Calculated properties

## AuTeI (space group P21/c), (001) face, slab thickness = 10.7 Å
GGA-PBE results
calculated bandgap: 0.96 eV
experiment: bulk AuTeI (P21/c): optical gap 0.9 eV (approximate value, spectral reflectance)

## W2Te3Se (space group P3m1)
HSE06@PBE results
calculated bandgap: 1.14 eV

## Ta2O5 (space group Pmmn), (010) face, slab thickness = 19.7 Å
HSE06@PBE results
calculated bandgap: 2.86 eV
experiment: bulk Ta2O5 (phase not stated): band gap 3.9 eV

## Nb3C2N (space group P6322)
SCAN results
calculated bandgap: 0.00 eV

## CaCo2As2 (space group I4/mmm), (101) face, slab thickness = 11.2 Å
r²SCAN results
calculated bandgap: 0.00 eV

## SnSiO4, (010) film, about 10 Å thick ({110} on the underlying tetragonal axes), with Se for the outermost O
r2SCAN+D3(BJ)-ATM results
calculated bandgap: 0.00 eV

## Sb4Se3Te3 (space group C2/m)
HSEsol results
calculated bandgap: 0.20 eV
experiment: Sb2Se1.5Te1.5 (alloy): optical gap 0.09 eV (optical properties)

## rock-salt MgS (space group Fm-3m), (110) surface, 9.2 Å film
PW91 results
calculated bandgap: 1.47 eV

## CdS (space group P63mc)
HSE results
calculated bandgap: 2.13 eV
experiment: CdS (phase not stated): band gap 2.4 eV (bulk crystal)

## 1T-SnSSe, ultrathin sheet, 1-layer slab
r2SCAN+D3(BJ) results
calculated bandgap: 1.32 eV
experiment: SnSSe (alloy, P-3m1): band gap 1.59 eV (nanostructure, diffuse reflectance)

## WMoN2 (space group P3m1), (11-20) face, slab thickness = 7.3 Å
GGA-PBE results
calculated bandgap: 0.00 eV

## griceite (LiF)
GGA-PBE results
calculated bandgap: 9.23 eV
experiment: band gap 13.6 eV (direct)

## GaAlN2 (space group R3m)
GGA-PBEsol results
calculated bandgap: 2.64 eV

## Al5InN2P4 (space group Pm)
PBE0 results
calculated bandgap: 2.05 eV

## Nb3Zr2N5 (space group C2/m)
GGA-PBE results
calculated bandgap: 0.00 eV

## WHfSe4 (space group P1)
vdW-DF2 results
calculated bandgap: 0.00 eV

## NaHg2, (10-10) surface slab, thickness ~14 Å, Al replacing the outermost Hg atoms
BLYP results
calculated bandgap: 0.00 eV

## TiMoSi2 (space group P21/m)
GGA-PBEsol results
calculated bandgap: 0.00 eV

## Ga2TeSe (space group P3m1), ultrathin sheet, thickness of 4 layers
optB88-vdW results
calculated bandgap: 0.31 eV
experiment: GaTe0.5Se0.5 (alloy, monoclinic, C2/m): band gap 1.8 eV (nanostructure, photoluminescence)

## Zn2GeP2Cl2 (space group C2), ultrathin sheet, thickness of 2 layers
PBEsol+D3(BJ) results
calculated bandgap: 0.19 eV

## Ge3Si (space group R3m), (11-20) surface, 4.0 Å film, hydrogen-capped
HSE06@PBE results
calculated bandgap: 2.78 eV

## H2ZnO2 (space group P-3m1), sheet, 3 layers
HSE06@PBE results
calculated bandgap: 4.22 eV

## Cs2MnF6 (space group Fm-3m)
r²SCAN results
calculated bandgap: 3.68 eV

## MgZnF4 (space group I41md)
GLLB-SC results
calculated bandgap: 8.48 eV

## 1T-HfSe2 (space group P-3m1)
PBE+D3(BJ) results
calculated bandgap: 0.27 eV
experiment: band gap 1.1 eV

## ZrN (space group P63/mmc)
rev-vdW-DF2 results
calculated bandgap: 0.00 eV
experiment: ZrN (phase not stated): band gap 0 eV (metallic, no gap)

## zinc-blende GaAs (space group F-43m), (110) surface, 22.4 Å film
GLLB-SC results
calculated bandgap: 1.07 eV
experiment: bulk GaAs (sphalerite, F-43m): band gap 1.42 eV (298 K)

## tetragonal scheelite BiVO4 (space group I41/a), (001) face, slab thickness = 8.7 Å
GGA-PBEsol results
calculated bandgap: 1.87 eV

## NaCl-type GaN
HSE results
calculated bandgap: 1.88 eV
experiment: GaN (phase not stated): band gap 3.5 eV (direct, at low temperature)

## ScAg2 (space group I4/mmm), (100) surface, 3.6 Å film
GGA-PBE results
calculated bandgap: 0.00 eV

## Sn3GeSSe7 (space group Pm)
PBE+D3(BJ) results
remark: doubtful: the gap is so narrow that the bands may be crossed or inverted
calculated bandgap: 0.10 eV

## Cs2PdPt2Se4 (space group Fmmm), (110) face, slab thickness = 5.7 Å
HSE06@PBE results
remark: doubtful: the cells may differ in a second way, such as a distortion that only some of them made, so their differences needn't come from the stated change
calculated bandgap: 1.05 eV